{"formula": "LaRhP", "sg": "I41md", "case": "-1.6% uniaxial strain along [110]", "xc": "MACE-MPA-0 (machine-learned potential)", "softest optical mode frequency at q = 0 (negative if unstable) [cm⁻¹]": 66.09}
{"formula": "cubic RuTa3", "sg": "#225", "xc": "PBEsol+DMFT", "highest long-lived on-site d-electron moment in the paramagnetic (PM) phase [μB]": 0.083, "largest instantaneous d-shell magnetic moment [μB]": 1.538, "quasiparticle mass renormalisation": 1.036}
{"formula": "RbK2Ag3Sb2", "sg": "R-3m", "xc": "r²SCAN+D3(BJ)", "cell volume per atom [Å³/atom]": 30.7}
{"formula": "AlZr2Ti", "sg": "P4/mmm", "xc": "EAM (force field)", "remark": "without LO-TO splitting", "ω_max(Γ) [cm⁻¹]": 245}
{"formula": "rhombohedral HISeTi", "sg": "#160", "xc": "r²SCAN", "hole effective mass (harmonic mean over directions) [m0]": 1.071}
{"formula": "rhombohedral ordered Sn0.4Ge0.2Si0.4", "sg": "#166", "case": "biaxial ε_∥ = -0.8%, (0001) plane", "xc": "r²SCAN+SOC", "cell volume per atom [Å³/atom]": 25.9}
{"formula": "BaSi2", "sg": "P6/mmm", "case": "-2% biaxial strain in the (11-20) plane", "xc": "r²SCAN", "lattice parameter along the a axis [angstrom]": 4.079, "length of lattice vector c [angstrom]": 5.014, "volumetric mass density [g/cc]": 4.359, "average nearest-neighbor distance ⟨d_NN⟩ [angstrom]": 2.716, "d_min(Ba–first shell) [angstrom]": 3.409, "distance from Ba to its farthest first-shell neighbor [angstrom]": 3.480, "measured": "unstrained BaSi2 (P6/mmm): a = 4.39, c = 4.83 Å (diffraction); unstrained BaSi2 (orthorhombic BaSi2 type, Pnma): density = 3.68 g/cm³"}
{"formula": "monoclinic Se2Zr", "sg": "#11", "xc": "TASK", "computed E_g [eV]": 1.38, "measured": "Se2Zr (phase not stated): band gap = 1.2 eV (single crystal, 298 K, indirect, E perpendicular to c, optical transmission)"}
{"formula": "Ti2TaRe3", "sg": "P3m1", "xc": "optB88-vdW", "remark": "doubtful: it includes the strain energy of another functional's geometry", "ΔE_f [eV per atom]": -0.34}
{"formula": "α-O2Te", "sg": "#92", "case": "-3% biaxial (110) strain at constant perpendicular cell length", "xc": "HISS", "computed E_g [eV]": 4.61, "measured": "O2Te (P41212): optical gap = 3.69 eV (from a Tauc plot for an indirect gap, at room temperature, by diffuse reflectance, on a powder)"}
{"formula": "MgIr2Sn2", "sg": "P-3m1", "case": "-1.5% biaxial strain in the (11-20) plane", "xc": "r²SCAN", "cell volume per atom [Å³/atom]": 18.5}
{"formula": "brownmillerite Sr2In2O5", "sg": "Ima2", "case": "-2.4% biaxial strain in the (100) plane", "xc": "GGA-PBEsol", "remark": "without LO-TO splitting", "ω_max(Γ) [cm⁻¹]": 730}